Simulation summary

ZnSiN2 (space group No. 156), pressurized to 12 GPa
functional: PET-MAD-S 1.6 (machine-learned potential)
volume per atom: 9.9 Å^3/atom

Pb4SnS5 (space group No. 139)
functional: LDA
volume per atom: 25.0 Å^3/atom

Ba2AuTlO4 (space group P4/mmm)
functional: MACE-MPA-0 (machine-learned potential)
volume per atom: 20.4 Å^3/atom

β-MoB, under biaxial strain of +1% in the (010) plane
functional: optB88-vdW
volume per atom: 10.6 Å^3/atom
observed: unstrained MoB (I41/amd): volume = 10.23 Å³/atom (diffraction)

Lu2C3N6 (space group No. 167)
functional: r²SCAN
volume per atom: 15.2 Å^3/atom
observed: volume = 15.13 Å³/atom (293 K, diffraction)

Rb2HgGeSe4 (space group No. 121)
functional: PET-OMAD-S (machine-learned potential)
volume per atom: 28.8 Å^3/atom

Mg4CdO5 (space group C2/m)
functional: PET-MAD-S 1.6 (machine-learned potential)
volume per atom: 10.1 Å^3/atom

wurtzite CdTe (space group No. 186)
functional: HSE06
volume per atom: 35.3 Å^3/atom
observed: CdTe (F-43m): volume = 34.01 Å³/atom (diffraction)

CuScS2 (space group No. 122)
functional: PBEsol
volume per atom: 20.2 Å^3/atom
observed: CuScS2 (P3m1): volume = 18.40 Å³/atom (diffraction)

ZrTiZn4 (space group F-43m), +2.25% biaxial strain in the (001) plane
functional: PET-OMat-S (machine-learned potential)
volume per atom: 16.5 Å^3/atom

Mg4PtCu (space group No. 97)
functional: BLYP
volume per atom: 18.9 Å^3/atom

NaBO2 (space group No. 15)
functional: MACE-MPA-0+D3(BJ) (machine-learned potential)
volume per atom: 10.2 Å^3/atom
observed: NaBO2 (R-3c): volume = 11.08 Å³/atom (diffraction)

Ba3SrCa2F6 (space group No. 12)
functional: SevenNet-l3i5 (machine-learned potential)
remark: doubtful: it relaxed to a cell whose proportions differ from the given one's by over 8%
volume per atom: 28.6 Å^3/atom

Ti4WV3C4 (space group No. 160)
functional: HSE06
volume per atom: 11.9 Å^3/atom

MgScNO (space group P4/mmm), at 3 GPa
functional: TM
volume per atom: 10.5 Å^3/atom

ZnAu2Sn (space group Pm)
functional: PBEsol
volume per atom: 19.0 Å^3/atom